Simulation summary

PBEsol predicts that Fe (Fm-3m) (remark: doubtful) has an a of 3.405 Å, a density of 9.395 g/cc, a mean nearest-neighbor separation of 2.408 Å and a mean nearest-neighbour (NN) distance of iron for a coordination number of 12 of 2.408 Å. As measured, Fe (Fm-3m) has a = 3.59 Å (γ, fcc). As measured, Fe (α, Im-3m) has a density of 7.87 g/cm³.

vdW-DF-cx predicts that the (0 1 0) surface of SnGeSb$_{2}$Te$_{5}$ (Cm) (6.2 Å thick film) has a calculated lowest direct band-gap energy E$_{dir}$ of 0.911 eV.

PBE+D3(BJ) gives a sheet of Bi2Sb2Se3Te3 (C2/m) (1 layer) an E$_{vac}$ − E$_{VBM}$ of 5.24 eV.

PBEsol gives hexagonal Na$_{3}$P (P6$_{3}$/mmc) a cell volume per atom of 23.1 Å3/atom. Experimentally, it has a volume of 23.32 Å³/atom (165 K, diffraction).

PBEsol+D3 gives the (0001) surface of hexagonal GeO$_{2}$ (9.4 Å thick film) an E$_{vac}$ − E$_{VBM}$ of 8.00 eV.

HSE06@PBE gives the (10-10) surface of wurtzite AlN (10.8 Å thick film) a calculated lowest direct band-gap energy E$_{dir}$ of 4.026 eV. In experiments on bulk AlN (2H, P63mc), the band gap is 6.2 eV (direct).

HSE06@PBE gives the (100) surface of HfZrO4 (Pmmn) (7.2 Å film) a calculated E$_{g}$ of 5.45 eV.

LDA predicts that the (0 1 0) surface of CsNC (Amm2) (11.5 Å thick film) (remark: doubtful: it includes the strain energy of another functional's geometry) has a surface energy γ of 0.19 J/m².

RPBE predicts that a slab model of the (11-20) surface of LuLaO$_{3}$ (approximately 8 Å thick, indexed in the ordered unit cell, with Y on the outermost La sites) has an E$_{vac}$ − E$_{VBM}$ of 4.19 eV.

PBE predicts that Al$_{2}$InSb$_{3}$ (P3m1) has a formation enthalpy of -0.14 eV atom⁻¹.

SevenNet-l3i5 (machine-learned potential) predicts that PtNiGeSi (Pmn21) has a cell volume per atom of 14.5 Å3/atom.

BLYP predicts that a P atom occupying an O lattice site (site 2 of 2) in TiSrO$_{3}$ (P4/mmm) (1-in-18 doping, with +1% equibiaxial strain parallel to (001)) has a net spin magnetic moment per cell of 1 μ_B and a maximum atom-resolved spin moment of 0.337 μ_B.

rev-vdW-DF2 gives a two-dimensional crystal of CdI2-type HfS$_{2}$ (2L) an electron effective mass m* of 0.42 m0.

r2SCAN gives a Te atom occupying a Bi lattice site in Bi$_{2}$Ca$_{4}$O (I4/mmm) (10% Te doping) a calculated largest spacing between adjacent energy levels near the Fermi level of 1.298 eV and a calculated electronic gap between occupied and empty levels of 0.000 eV.

r2SCAN predicts that a substitutional Si impurity in diamond (C) (site fraction 1/54) (remark: doubtful: it includes the strain energy of another functional's geometry) has an energy of substitution of 4.44 eV.

PBE+D3(BJ) predicts that the neutral H interstitial in spinel In$_{2}$CdO$_{4}$ (28-atom supercell, referenced to the pure elements) (remark: doubtful: it includes the strain energy of another functional's geometry) has an E$_{form}$ of 0.39 eV.

B3LYP predicts that a neutral vacant S site (site 1 of 4) in Cd$_{3}$ZnS$_{4}$ (Cm) (calculated in a cell of 32 atoms) has a calculated largest spacing between adjacent energy levels near the Fermi level of 2.366 eV and a calculated electronic gap between occupied and empty levels of 2.366 eV.

rSCAN predicts that Zr6C2PN (R3) has a DOS near E$_{F}$ (about ±0.4 eV) of 0.588 states/eV per atom.

HSEsol gives a sheet of Sb4SeTe5 (P2/m) (3 layers) an electron affinity of 4.52 eV.

HSE06@PBE gives a neutral vacant Ge site in a sheet of GeSb$_{2}$Se$_{2}$Te$_{2}$ (calculated in a cell of 28 atoms) a calculated largest spacing between adjacent energy levels near the Fermi level of 0.932 eV and a calculated electronic gap between occupied and empty levels of 0.932 eV.

SCAN gives the (010) surface of cotunnite-type CaH2 (Pnma) (5.3 Å film) an electron affinity of 0.83 eV.

mBJ gives Zn$_{2}$CdTe$_{3}$ (P3m1) a calculated largest spacing between adjacent energy levels near the Fermi level of 1.961 eV and a calculated electronic gap between occupied and empty levels of 1.961 eV.

PBE gives the neutral C self-interstitial in SnSi$_{5}$C$_{6}$ (Cm) (24-atom supercell, referenced to the pure elements) an E$_{form}$ of 5.42 eV.

r2SCAN gives In6Al12CN17 (Cm) (remark: doubtful) a calculated electronic gap between occupied and empty levels of 0.538 eV.

PBE predicts that Pt$_{2}$CoFe (Pmmm) has an a of 2.678 Å, a unit-cell edge length b of 3.687 Å, a lattice parameter c of 5.354 Å, a density of 15.86 g/cc, a mean nearest-neighbor separation of 2.640 Å and a minimum nearest-neighbour distance of 2.637 Å.

AM05 predicts that a Cu atom occupying a Co lattice site in fluorite-type CoSi$_{2}$ (site fraction 1/8) has a DOS near E$_{F}$ (about ±0.4 eV) of 0.270 states/eV per atom.

PBE+D3 predicts that the (010) surface of Mg4CdO5 (Immm) (6.6 Å film) has a calculated lowest direct band-gap energy E$_{dir}$ of 2.229 eV.

PBEsol predicts that P substituting for O in anatase-type ZrO2 (I41/amd) (1 in 20) has a net spin magnetic moment per cell of 1 μ_B and a maximum atom-resolved spin moment of 0.307 μ_B.

PBEsol gives the (0 0 1) surface of FeSi-type RuGe (7.2 Å thick film) a mean nearest-neighbor separation of 2.467 Å, a film thickness measured between the outermost atomic centers of 5.687 Å and a minimum nearest-neighbour distance of 2.457 Å.

PBEsol predicts that the (1 1 1) surface of fcc Cu (10.3 Å thick film) has a mean nearest-neighbor separation of 2.510 Å, a film thickness measured between the outermost atomic centers of 8.193 Å and a minimum nearest-neighbour distance of 2.510 Å.

r2SCAN gives NbTa$_{3}$C$_{4}$ (Pm-3m) a density of 12.74 g/cc, a mean nearest-neighbor separation of 2.233 Å, an a of 4.467 Å, a mean nearest-neighbour (NN) distance of tantalum for a coordination number of 6 of 2.233 Å and a mean nearest-neighbour (NN) distance of niobium for a coordination number of 6 of 2.233 Å.

PBEsol predicts that the (0 1 0) surface of Ge$_{2}$STe (Cm) (4.0 Å thick film) has an E$_{vac}$ − E$_{VBM}$ of 4.84 eV.